DFT results

We ran DFT-LDA on hexagonal gallium monophosphide and found that its theoretical E<sub>g</sub> is 1.29 eV. When GaP (wurtzite, P63mc) is measured, the band gap is 2.13 eV (nanostructure, 4 K).

When CsKTl2Pb2 (space group P4mm) is calculated with HISS, the theoretical E<sub>g</sub> is 0.00 eV.